DFT results

Ni3RhSi2 (nickel rhodium silicide) in Pmc21, #26 was studied in r2SCAN, where its volume per atom equals 11.5 Å3/atom.
Sc15In16VS48 in P1 was studied in LDA, where its volume per atom equals 21.9 Å3/atom.
Within r2SCAN+U, AcVO4 (actinium vanadium oxide) in P21/c, #14 is found to have a volume per atom of 14.9 Å3/atom.
Ru2B3 (ruthenium boride) in P63/mmc, #194 was studied in LDA, where its volume per atom equals 9.1 Å3/atom. Experimentally, it has a volume of 9.36 Å³/atom (diffraction).
Within r2SCAN, Zr2TaC2 (zirconium tantalum carbide) in Fddd, #70 is found to have a volume per atom of 14.6 Å3/atom.
Within optB86b-vdW, HfW2O8 (hafnium tungsten oxide) in C2/m, #12 is found to have a volume per atom of 14.7 Å3/atom.
Hf3Se4 in P63/m was studied in r2SCAN+rVV10, where its volume per atom equals 24.0 Å3/atom.
Within r2SCAN, PbGe2O6 in P-31m, #162 is found to have a volume per atom of 10.8 Å3/atom.
Within r2SCAN, GdCu9In2 in P4/mbm is found to have a volume per atom of 14.5 Å3/atom.
Within r2SCAN, Co2Si in Pnma is found to have a volume per atom of 10.4 Å3/atom. As measured, Co2Si (Pnma) has a volume of 10.89 Å³/atom (diffraction).
Zr3Ga2 in P4/mbm was studied in r2SCAN, where its volume per atom equals 20.0 Å3/atom. When it is measured, the volume is 19.94 Å³/atom (diffraction).
Within r2SCAN, K2PtAs2 (potassium platinum arsenide) in Cmcm, #63 is found to have a volume per atom of 28.1 Å3/atom.
Within r2SCAN, PbSi3 (lead silicide) in P-4m2, #115 is found to have a volume per atom of 24.4 Å3/atom.
Within r2SCAN+rVV10, CeAgAs2 in P4/nmm is found to have a volume per atom of 21.3 Å3/atom. Measurements on it find a volume of 21.88 Å³/atom (diffraction).
Within r2SCAN, TiAuAl intermetallic in P63/mmc, #194 is found to have a volume per atom of 16.4 Å3/atom.
Within r2SCAN, Mg5Au3 intermetallic in I4/mcm, #140 is found to have a volume per atom of 18.7 Å3/atom.
CaCdO2 (calcium cadmium oxide) in P4/mmm, #123 was studied in r2SCAN, where its volume per atom equals 13.3 Å3/atom.
Within r2SCAN, MgTi4Co5 intermetallic in P4/mmm, #123 is found to have a volume per atom of 13.4 Å3/atom.
cubic Y2O3 in Ia-3 was studied in r2SCAN+U+rVV10, where its volume per atom equals 14.8 Å3/atom. As measured, it has a volume of 15.07 Å³/atom (298 K, diffraction).
Within r2SCAN, Sc2Ir3Al intermetallic in Cmmm, #65 is found to have a volume per atom of 15.5 Å3/atom.
Ti3GeO8 in Cmmm, #65 was studied in HSE06, where its volume per atom equals 10.1 Å3/atom.
orthorhombic perovskite PbRuO3 in Pnma, #62 was studied in r2SCAN, where its volume per atom equals 12.4 Å3/atom.
BaBe2N2 in I4/mcm was studied in r2SCAN, where its volume per atom equals 13.4 Å3/atom.
Within r2SCAN, Zr10N8H in P-1, #2 is found to have a volume per atom of 12.7 Å3/atom.